First-principles data

Crystal & Space group & System & observed & Functional & Remark & Result \\
\hline
ZnMg$_{5}$S$_{5}$Se & R3 & - & - & HSE06 & - & energy of mixing from Zn6S5Se and Mg6S5Se in the R3 structure 8.947 meV/atom \\
intermetallic La$_{6}$IrCoPt$_{2}$ & R3 & - & - & r2SCAN & - & density of states within about 0.4 eV of the Fermi level 0.762 states/eV per atom \\
strontium calcium oxide (Sr$_{5}$CaO$_{6}$) & C2/m & S$_{O}$ defect (site 2 of 2), 1 of 24 replaced & - & r2SCAN+D3(BJ) & - & calculated widest gap near the Fermi level 3.691 eV; calculated gap between filled and empty levels 3.691 eV \\
titanium gallium nitride (Ti$_{3}$Ga$_{2}$N) & P4$_{1}$32 & - & - & r2SCAN & - & volume 13.3 Å³ per atom \\
scandium aluminum nitride (Sc$_{5}$AlN$_{6}$) & P$\bar{3}$m1 & Y$_{Sc}$ defect (site 3 of 3), 1 of 20 replaced & - & HSE06 & doubtful: it includes the strain energy of another functional's geometry & substitution energy 1.33 eV \\
β-WB & Cmcm & (100) facet, 7.9 Å thick film & - & PBEsol & - & surface energy 4.06 J/m² \\
tetragonal CaMnNiP2 & I-4m2 & (100)-oriented surface, 3.8 Å film & - & HSE06 & doubtful: it includes the strain energy of another functional's geometry & surface energy 0.60 J/m² \\
intermetallic PdAl$_{2}$ & Fm$\bar{3}$m & (110) facet, 6.2 Å thick film & - & rMGGAC & - & work function 4.48 eV \\
intermetallic La$_{3}$IrPd$_{2}$Sn$_{3}$ & P$\bar{6}$2m & neutral La$_{i}$ defect, periodic cell with 27 atoms & - & PBEsol & - & density of states within about 0.4 eV of the Fermi level 0.495 states/eV per atom \\
hafnium titanium silicide (HfTiSi) & Pnma & (010) facet, 9.1 Å thick film & - & r2SCAN & - & work function 3.74 eV \\
FeB-type TiSi & - & - & formation enthalpy -0.741 eV/atom (mass spectrometry) & HSE06 & doubtful: it includes the strain energy of another functional's geometry & formation energy -0.83 eV per atom \\
HgPbBaO$_{2}$Br$_{2}$ & Cm & - & - & PBEsol & - & elastic Debye temperature 164.4 K \\
inverse Heusler CoFe$_{2}$Si & - & (110) facet, 3.9 Å thick film & - & optB88-vdW & doubtful: it includes the strain energy of another functional's geometry & surface energy 2.46 J/m² \\
orthorhombic LaScCu4 & Cmmm, No. 65 & - & - & HSE06 & - & density of states within about 0.4 eV of the Fermi level 0.567 states/eV per atom \\
tin nitride (SnN$_{2}$) & Pa$\bar{3}$ & (001) facet, 10.2 Å thick film & - & HSE06 & - & mean distance to the nearest neighbour 1.690 Å; distance between the film's outermost nuclei 8.522 Å; shortest distance between two atoms 1.458 Å \\
Zn$_{2}$SiO$_{4}$ & I$\bar{4}$2m & (100) facet, 9.4 Å thick film & bulk Zn2SiO4 (willemite, R-3): band gap 5.4 eV & PBEsol & - & calculated band gap 2.46 eV \\